compound & symmetry & system & method & result & measured \\
\hline
Co3Mn & P4/mmm & - & PBEsol & average band velocity magnitude at E_F 2.118 10⁵ m/s; spin polarization near the Fermi level -34.13 %; max. atomic spin moment m_s 2.949 μB & Co0.75Mn0.25 (alloy, Fm-3m): ordered moment 0.6 μB (for Co, average moment) \\
CuSrOS & Pmmm & on the lattice of CaCuOS & PBEsol & average band velocity magnitude at E_F 5.327 10⁵ m/s & - \\
CsCl-type AlIr & - & - & rSCAN & average band velocity magnitude at E_F 4.907 10⁵ m/s & - \\
NiCu2 & I4/mmm & on the lattice of PtCu2 & PBEsol & average band velocity magnitude at E_F 4.199 10⁵ m/s; direction-averaged Drude plasma frequency 5.361 eV; ab-plane unscreened plasma frequency 5.369 eV; ω_p ∥ c 5.345 eV; direction-averaged ρλ 8.517 10⁻¹⁶ Ω m²; ab-plane ρ × λ 7.969 10⁻¹⁶ Ω m² & - \\